Simulation summary

With PBEsol, we obtain for the (100) surface plane of Ag<sub>5</sub>F<sub>4</sub>Br [I4/m] (thickness t = 3.9 Å) a calculated lowest direct bandgap of 1.067 eV. Calculations on the (001) surface of CsAlSe2 [C2/c] (22.2 Å film) with HSE06 yield a calculated lowest direct bandgap of 3.549 eV. Calculations on the (10-10) surface of LiF2H [R-3m] (4.3 Å film) with PBEsol+D3(BJ) yield a calculated lowest direct bandgap of 4.882 eV. With HSE06, we obtain for the (10-10) surface of RaSr2S3 [P-3m1] (11.3 Å film) a calculated lowest direct bandgap of 1.456 eV. With HSEsol, we obtain for the (100) surface of Hf2N2O [C2/m] (17.7 Å film) a calculated lowest direct bandgap of 3.167 eV. Calculations on the (11-20) surface plane of KIrS<sub>2</sub> [R-3m] (thickness t = 7.4 Å) with mBEEF yield a calculated lowest direct bandgap of 0.822 eV. Calculations on CuAl2Se3I [Cm] with PBEsol yield a calculated lowest direct bandgap of 1.155 eV. With HISS, we obtain for Tl₂PtCl₅Br (100) [I4mm] (6.9 Å thin film) a calculated lowest direct bandgap of 3.594 eV. With HISS+SOC, we obtain for wolframite-type GaNbO<sub>4</sub> a calculated lowest direct bandgap of 5.754 eV. With HSE06, we obtain for MgCd<sub>4</sub>Se<sub>5</sub> [Cm] a calculated lowest direct bandgap of 1.825 eV. With r2SCAN, we obtain for the (11-20) surface plane of SrIn<sub>2</sub>P<sub>2</sub> [R-3m] (thickness t = 8.2 Å) a calculated lowest direct bandgap of 0.770 eV. With revTPSS, we obtain for the (110) surface plane of NaAlSe<sub>2</sub> [I-42d] (thickness t = 7.0 Å) a calculated lowest direct bandgap of 2.997 eV. With sX-LDA, we obtain for a 2D sheet of SnGeS<sub>3</sub> [P2<sub>1</sub>/c] (1 monolayer) a calculated lowest direct bandgap of 2.321 eV. As measured, bulk SnGeS3 (P21/c) has a band gap of 2.23 eV. Calculations on Cu<sub>2</sub>GeS<sub>2</sub>Te [Imm2] with HSEsol yield a calculated lowest direct bandgap of 1.189 eV and a directionally averaged hole effective mass (harmonic mean) of 0.283 m₀. With HSEsol, we obtain for the (010) surface plane of Ca<sub>2</sub>AlGeAs [P2<sub>1</sub>/m] (thickness t = 12.7 Å) a calculated lowest direct bandgap of 1.019 eV. With r2SCAN, we obtain for the (010) surface plane of Hg<sub>3</sub>SeTe<sub>2</sub> [Imm2] (thickness t = 20.3 Å) (remark: doubtful: the gap is so narrow that the bands may be crossed or inverted) a calculated lowest direct bandgap of 0.136 eV. With r2SCAN, we obtain for the (100) surface plane of In<sub>4</sub>AlPSb<sub>4</sub> [Imm2] (thickness t = 8.9 Å) a calculated lowest direct bandgap of 1.166 eV. Calculations on a 2D sheet of AuPS<sub>2</sub> [Pm] (N = 2 layers) with HSEsol yield a calculated lowest direct bandgap of 1.548 eV. With HSE06, we obtain for the (100) surface plane of In<sub>3</sub>Ga<sub>2</sub>As<sub>5</sub> [C2] (thickness t = 14.0 Å) a calculated lowest direct bandgap of 1.439 eV. With HSE06, we obtain for a (100) thin film of BaMgAsF (approximately 11 Å thick, indexed in the unit cell of the ordered structure) a calculated lowest direct bandgap of 1.992 eV. With HSE06, we obtain for the (110) surface plane of chalcopyrite ZnSiSb<sub>2</sub> (thickness t = 8.5 Å) a calculated lowest direct bandgap of 0.964 eV. With PBEsol, we obtain for a (11-20) film of PbSnTe2 (about 9 Å thick ({110} on the underlying cubic axes)) a calculated lowest direct bandgap of 0.610 eV. With LAK, we obtain for the (110) surface plane of zinc-blende ZnTe (thickness t = 8.6 Å) a calculated lowest direct bandgap of 2.390 eV. As measured, bulk ZnTe (F-43m) has a band gap of 2.26 eV (bulk). Calculations on the (001) surface of PtS2 [Fd-3m] (12.5 Å film) with HISS+SOC yield a calculated lowest direct bandgap of 1.354 eV.